First-principles data

Formula	Space group	System	observed	Method	Remark	Result
hexagonal-diamond Ge	P6$_3$/mmc	-1% uniaxial strain along [1-100]	Ge (P63/mmc): a = 3.986, c = 6.577 Å (nanostructure, synchrotron X-ray diffraction); unstrained Ge (α, Fd-3m): density = 5.32 g/cm³	r2SCAN	-	cell length a 3.968 Å; length of lattice vector c 6.607 Å; crystallographic density D$_x$ 5.322 g/cm³; average distance from each atom to its closest neighbor 2.440 Å; shortest Ge–X distance (X in the first shell) 2.440 Å; d$_{max}$ from Ge to its first coordination shell 2.468 Å
NbAlSr$_2$O$_6$	Fm-3m	+1.5% uniaxial strain along [111]	-	r2SCAN	-	cell volume per atom 12 Å³/atom
VTaHfSi$_6$	P2	-	-	HSE06	-	density of states N(E) averaged over approximately E$_F$ ± 0.2 eV 0.197 states/eV per atom
TaMoGe2Si2	Amm2, orthorhombic	-	-	AM05	-	density of states N(E) averaged over approximately E$_F$ ± 0.2 eV 0.281 states/eV per atom
ZnP$_2$	Pna2$_1$	-	ZnP2 (P41212): volume = 19.99 Å³/atom (diffraction)	AM05	-	cell volume per atom 19 Å³/atom
Zn$_3$Be$_2$Se$_5$	R3m	-	-	HSE06	-	formation enthalpy -0.9 eV per atom
TaRu3	P63/mmc	-	-	optB88-vdW	-	density of states N(E) averaged over approximately E$_F$ ± 0.2 eV 1.279 states/eV per atom
Ba2TiPtO6	Fm-3m	-	-	PBEsol	doubtful	static dielectric constant 37
CdNaCsS$_2$	P3m1	-	-	PBEsol	-	bulk modulus 31 GPa
Li$_2$Te	P4/nmm	-	-	HSE06	-	calculated band-gap energy 2.7 eV
Co$_3$Si	Pm-3m	+1.5% biaxial strain in the (111) plane	-	HSE06	-	density of states N(E) averaged over approximately E$_F$ ± 0.2 eV 0.273 states/eV per atom; spin polarization near the Fermi level -3.93 %; largest local spin magnetic moment μ$_{spin}$ 1.772 Bohr magnetons; energy difference ΔE with respect to the unstrained lattice 6.033 meV per atom; mean biaxial stress (tension positive) 5.343 GPa
HgCu$_2$GeTe$_2$SSe	Cm	-1.2% uniaxial strain along [001]	-	PET-MAD-S 1.6 (machine-learned potential)	-	lowest ω$_{opt}$(Γ) (< 0 if imaginary) 24.61 cm-1
CuRuSr$_2$Si$_2$	P-4m2	-	-	PBEsol	-	crystallographic density D$_x$ 4.757 g/cm³; average distance from each atom to its closest neighbor 2.631 Å; cell length a 3.946 Å; length of lattice vector c 8.881 Å; mean distance between the copper site and the 4 closest atoms 2.372 Å
K2NiF4-type ZnRb$_2$F$_4$	-	-	-	LDA	-	formation enthalpy -2.8 eV per atom
CdGeP$_2$ chalcopyrite	-	+1% biaxial strain in the (001) plane	unstrained CdGeP2 (I-42d): band gap = 1.72 eV	PBEsol	-	calculated band-gap energy 0.7 eV
CoHfGe$_2$Si$_2$	R3m	-	-	PBEsol	-	bulk modulus 139 GPa
AlNiZr$_2$	Pmm2	-	-	HSE06	without LO-TO splitting	top zone-centre optical mode 349 cm-1
PbHgCu$_2$S$_4$	I-42m	at 4 GPa	-	PBEsol	without LO-TO splitting	top zone-centre optical mode 317 cm-1
CoAl3	Cmcm	on the lattice of AgAl3	-	r2SCAN	-	average distance from each atom to its closest neighbor 2.686 Å; mean distance between the cobalt site and the 12 closest atoms 2.810 Å
TeO$_3$	R-3c	+1% uniaxial strain along [0001]	-	PBEsol	-	energy difference ΔE with respect to the unstrained lattice 0.684 meV per atom; tension-positive uniaxial stress 1.896 GPa
Sn$_2$Zn$_2$P$_3$Sb	C2	-	-	r2SCAN+SOC	-	hole conductivity effective mass (directional harmonic mean) 0.125 m_e
Ni$_2$LaPN	Cmcm	-	-	PBEsol	-	lowest ω$_{opt}$(Γ) (< 0 if imaginary) 112.0 cm-1
L12 AgPt$_3$	Pm-3m	+1% uniaxial strain along [110]	-	EAM (force field)	-	lowest ω$_{opt}$(Γ) (< 0 if imaginary) 99.53 cm-1
L12 PtFe$_3$	-	-1.2% biaxial strain in the (110) plane	-	PBEsol	-	lowest ω$_{opt}$(Γ) (< 0 if imaginary) 146.0 cm-1
Mg$_2$STe	I-42d	-	-	SCAN+rVV10	-	energy difference ΔE with respect to the R3m phase -43.53 meV per atom
α-Co	P6$_3$/mmc	-	-	LDA	doubtful	average electron speed at the Fermi level 3.629 10⁵ m/s
BiAu$_2$LiCl$_6$	R-3	-	-	PBEsol	-	formation enthalpy -0.7 eV per atom
AuFe$_4$Nb	F-43m	-	-	r2SCAN+rVV10	-	density of states N(E) averaged over approximately E$_F$ ± 0.2 eV 0.841 states/eV per atom; spin polarization near the Fermi level -47.88 %; largest local spin magnetic moment μ$_{spin}$ 2.591 Bohr magnetons
NiMoZrSi$_3$	Amm2	-	-	PBEsol	-	bulk modulus 162 GPa
monoclinic ZrO2	P21/c	-	band gap = 5.5 eV	HSE06	-	calculated band-gap energy 5.2 eV
Cd$_2$ZnO$_3$	Cmc2$_1$	-	-	r2SCAN+rVV10	-	cell volume per atom 14 Å³/atom
Na$_2$K$_2$OSe	P4mm	-1.6% biaxial strain in the (100) plane	-	PET-OMat-S (machine-learned potential)	-	energy difference ΔE with respect to the unstrained lattice 2.161 meV per atom; mean biaxial stress (tension positive) -0.940 GPa